DFT results

B19 WIr in Pmma (+1.5% biaxial strain in the (100) plane, other dimensions held) was studied in DFT (PBEsol) (remark: without LO-TO splitting), where its ω_max(Γ) equals 175 cm⁻¹. Within r2SCAN meta-GGA, GaPdSrBa in R3m, no. 160 (under 2 GPa pressure) (remark: without LO-TO splitting) is found to have an ω_max(Γ) of 190 cm⁻¹. PdRh in R-3m, no. 166 was studied in DFT (PBEsol), where its atomic volume equals 14 Å³/atom. Within DFT (PBEsol), AgI in Fm-3m, no. 225 is found to have a bulk elastic modulus of 47 GPa. Experimentally, it has a bulk modulus of 26 GPa (B1, 298 K, high-pressure phase, extrapolated to zero pressure, Birch-Murnaghan fit with K0' assumed 5.4, high-pressure X-ray diffraction). Within HISS, CuCoWTi in Pmmm, no. 47 is found to have an aggregate shear-wave velocity VS of 2.638 km s⁻¹ and a Debye temperature from elastic wave velocities of 374.2 K. Ba2SrCl6 in P-62m was studied in r2SCAN meta-GGA, where its lowest zone-centre optic mode frequency (negative when imaginary) equals 54.62 cm⁻¹, its mean clamped-ion dielectric constant equals 3.099, its isotropically averaged refractive index n(λ → ∞) equals 1.760 and its birefringence (ne − no) equals -0.027. Sn₃Si₂Ge in Imm2, no. 44 was studied in DFT-LDA, where its hole eff. mass (directional harmonic avg.) equals 0.088 m_0, its polycrystalline shear modulus in the Voigt-Reuss-Hill approximation equals 42.27 GPa, its Young's modulus (Voigt–Reuss–Hill average) equals 103.8 GPa, its Hill-averaged Poisson ratio equals 0.227, its empirically estimated Vickers hardness equals 6.383 GPa and its aggregate compressional wave velocity VP equals 4.829 km s⁻¹. Within DFT (PBEsol), Pt₄SrO₈ in R-3m, no. 166 is found to have a lowest zone-centre optic mode frequency (negative when imaginary) of -245.1 cm⁻¹. KRhSe2 in R3m was studied in HSE06 hybrid DFT, where its formation enthalpy equals -0.9 eV atom⁻¹. half-Heusler SnCoV was studied in DFT (PBEsol), where its formation enthalpy equals -0.2 eV atom⁻¹. Within r2SCAN meta-GGA, Nb5VMo2 in C2 (-4.5% uniaxial strain along [100], other dimensions held) is found to have an average nearest-neighbour interatomic distance of 2.646 Å, a smallest first-neighbour distance of molybdenum of 2.641 Å and a distance from Mo to its farthest first-shell neighbor of 3.275 Å. Nb2BSb in P63/mmc (on the lattice of Nb2BAs) was studied in DFT (PBEsol), where its ρ(300 K) equals 22 uOhm cm. Within HSE06 hybrid DFT, SnHf₂S₃Se₃ in R3, no. 146 (remark: doubtful: it includes the strain energy of another functional's geometry) is found to have a formation enthalpy of -1.2 eV atom⁻¹. Within HSE06 hybrid DFT, Zn₂Ru₄TiGe in P4/mmm, no. 123 is found to have a theoretical E_gap of 0.0 eV. Within RPA@r²SCAN, 2H-AuAlO2 in P63/mmc is found to have a formation enthalpy of -2.1 eV atom⁻¹. ordered In₀.₄Ga₀.₆P₀.₄Sb₀.₆ in R3m, no. 160 was studied in PET-OMAD-S (machine-learned potential), where its formation enthalpy equals -0.1 eV atom⁻¹. ordered Sr₃As₁.₅P₀.₅ in Cm, no. 8 was studied in r2SCAN meta-GGA (remark: doubtful: it relaxed to a cell whose proportions differ from the given one's by over 8%), where its atomic volume equals 33 Å³/atom. Ga₄MgAgLa in P4/mmm, no. 123 was studied in SOGGA, where its atomic volume equals 20 Å³/atom. Within PET-OMAD-S (machine-learned potential), Al₄GaAs₃N₂ in R3m, no. 160 is found to have an elastic tensor component C44 of 37.19 GPa, a Hill-averaged Poisson ratio of 0.325, an empirically estimated Vickers hardness of 5.209 GPa, an aggregate compressional wave velocity VP of 5.718 km s⁻¹, an aggregate shear-wave velocity VS of 2.913 km s⁻¹ and a Debye temperature from elastic wave velocities of 373.7 K. Mg₂BaO₃ in Immm, no. 71 ((100) in-plane biaxial strain of -0.8%) was studied in PBE0, where its theoretical E_gap equals 5.5 eV. Within PET-MAD-S 1.6 (machine-learned potential), PbO₂ in I4₁/amd, no. 141 ((100) in-plane biaxial strain of +1.5%) (remark: without LO-TO splitting) is found to have an ω_max(Γ) of 644 cm⁻¹. Experiment gives unstrained PbO2 (P42/mnm) a highest zone-centre phonon of 653 cm⁻¹ (Raman). Within r2SCAN meta-GGA, Pt₃TiZr₂GeSi₂ in Imm2, no. 44 (sheared by +1.5% between the [010] and [001] axes) is found to have an average nearest-neighbour interatomic distance of 2.564 Å, a smallest first-neighbour distance of titanium of 2.544 Å and a distance from Ti to its farthest first-shell neighbor of 2.553 Å. Sn8PbGe in P4/m was studied in WC (remark: doubtful: the cell and its end members may not have kept one structure), where its mixing energy relative to Sn₄Pb and Sn₄Ge in the I4/m structure equals 2.995 meV/atom. Within DFT (PBEsol), NbKO₂ in R3m, no. 160 is found to have a hole eff. mass (directional harmonic avg.) of 0.534 m_0, a polycrystalline shear modulus in the Voigt-Reuss-Hill approximation of 90.50 GPa, a Young's modulus (Voigt–Reuss–Hill average) of 226.0 GPa, an elastic tensor component C11 of 324.7 GPa and an elastic tensor component C12 of 99.75 GPa. ordered CuTlSe₁.₅S₀.₅ in C2, no. 5 (under 4 GPa pressure) was studied in r2SCAN meta-GGA, where its unit-cell edge length a equals 12.80 Å, its cell parameter along the b axis equals 5.711 Å, its unit-cell parameter c equals 5.706 Å, its theoretical density equals 7.159 g/cm³, its average nearest-neighbour interatomic distance equals 2.364 Å and its mean Tl-site bond distance (CN = 4) equals 2.639 Å. ScLiC in F-43m, no. 216 (-2% strain applied along the [111] axis) was studied in DFT-LDA, where its strain energy per atom equals 2.044 meV/atom and its σ (uniaxial, tension positive) equals -2.683 GPa. SnHgAg₂Se₄ in I-42m, no. 121 was studied in r2SCAN meta-GGA, where its formation enthalpy equals -0.3 eV atom⁻¹. GaCuSTe in I2₁2₁2₁, no. 24 was studied in optPBE-vdW, where its atomic volume equals 24 Å³/atom. AlCsTe₂ in Ama2, no. 40 was studied in r2SCAN meta-GGA, where its formation enthalpy equals -1.0 eV atom⁻¹. Within HSE12, ZnInAlSeTe3 in P1 (remark: without LO-TO splitting) is found to have an ω_max(Γ) of 340 cm⁻¹. Within HSE06 hybrid DFT, Ir₃Co₂Ti₃ in P-62m, no. 189 (remark: doubtful) is found to have a N(E) within ~0.2 eV of EF of 0.547 states/eV per atom. Within DFT (PBEsol), GaBP₂ in P3m1, no. 156 (remark: without LO-TO splitting) is found to have an ω_max(Γ) of 707 cm⁻¹.